D022 NbAl3 (I4/mmm) by PET-OMAD-S (machine-learned potential) => V/N 15.7 Å³/atom
rock-salt HfN (Fm-3m), under an applied pressure of 5 GPa by r²SCAN => V/N 11.4 Å³/atom [experimental value: HfN (Fm-3m) at ambient pressure: volume 11.53 Å³/atom (diffraction)]